When AgAl2Co (110) (P4/mmm) (8.1 Å film) is calculated with vdW-DF-C09, the total magnetic moment per atom is 0.00 μ_B/atom. We ran GGA-PBEsol on chromium(II) selenide (P6_3/mmc) (remark: not the ground state) and found that its total magnetic moment per atom is 1.63 μ_B/atom. When orthorhombic CrVO4 (Cmcm) is calculated with GGA-PBE, the total magnetic moment per atom is 0.50 μ_B/atom. We ran GGA-PBEsol on VGaO3 (R-3) and found that its total magnetic moment per atom is 0.40 μ_B/atom. We ran GGA-PBEsol on the (001) facet of layered perovskite potassium tetrafluoromanganate(II) (19.7 Å film) and found that its total magnetic moment per atom is 0.71 μ_B/atom. We ran GGA-PBE on CePtSi2 (Cmcm) and found that its total magnetic moment per atom is 0.09 μ_B/atom. We ran r²SCAN on CrGe2SSe2 (Immm) and found that its total magnetic moment per atom is 0.67 μ_B/atom. When the (001) surface of PdNi5 (P2/m) (18.3 Å film) is calculated with vdW-DF-cx, the total magnetic moment per atom is 0.62 μ_B/atom. We ran r2SCAN+rVV10 on an isolated sheet of vanadium(III) oxychloride (Pmmn) (2 layers) and found that its total magnetic moment per atom is 0.67 μ_B/atom. When CoFe (Cmmm) is calculated with WC, the total magnetic moment per atom is 2.11 μ_B/atom. When Fe0.5Co0.5 (Pm-3m) is measured, the saturation moment per atom is 2.42 μB (magnetization). We ran GGA-PBEsol on Ni3Pt2 (C2/m) and found that its total magnetic moment per atom is 0.53 μ_B/atom. We ran GGA-PBEsol on a (101) film of BaMn2P2 (about 7 Å thick, with Sb for the outermost P) and found that its total magnetic moment per atom is 0.90 μ_B/atom. We ran rev-vdW-DF2 on rutile vanadium dioxide (100) (11.5 Å film) and found that its total magnetic moment per atom is 0.34 μ_B/atom. We ran DFT-LDA on a (11-20)-oriented slab of AgCo (about 8 Å thick ({110} on the underlying cubic axes)) and found that its total magnetic moment per atom is 0.87 μ_B/atom. When Mn2NiPt (I4/mmm) is calculated with r²SCAN (remark: not the ground state), the total magnetic moment per atom is 2.29 μ_B/atom. When CaCu5-type lanthanum pentanickel (P6/mmm) is calculated with DFT-LDA, the total magnetic moment per atom is 0.17 μ_B/atom. We ran GGA-PBEsol on GeMn3 (P6_3/mmc) and found that its total magnetic moment per atom is 1.09 μ_B/atom. In the lab, GeMn3 (D0_22, I4/mmm) shows a saturation moment per atom of 0.23 μB (298 K, composition Mn3.4Ge). When Ni2Rh3Ru (C2/m) is calculated with GGA-PBEsol, the total magnetic moment per atom is 0.10 μ_B/atom. When FeNi (11-20) (R-3m) (5.0 Å film) is calculated with GGA-PBE, the total magnetic moment per atom is 1.75 μ_B/atom. When IrO8Ru2V (Pm) is calculated with BLYP, the total magnetic moment per atom is 0.04 μ_B/atom. We ran GGA-PBEsol on AsFeGaMn (001) (P2_1) (14.1 Å film) and found that its total magnetic moment per atom is 0.94 μ_B/atom. When SiTiY (100) (P4/nmm) (8.1 Å film) is calculated with GGA-PBE (remark: doubtful), the total magnetic moment per atom is 0.27 μ_B/atom. When a (010) film of CrMnAs2 (about 12 Å thick (on the ordered crystal's own axes), with Mo for the outermost Cr) is calculated with GGA-PBEsol, the total magnetic moment per atom is 0.66 μ_B/atom. We ran WC on a (100)-oriented slab of CuNi (about 8 Å thick ({111} on the underlying cubic axes), with Ag for the outermost Cu) (remark: doubtful) and found that its total magnetic moment per atom is 0.15 μ_B/atom.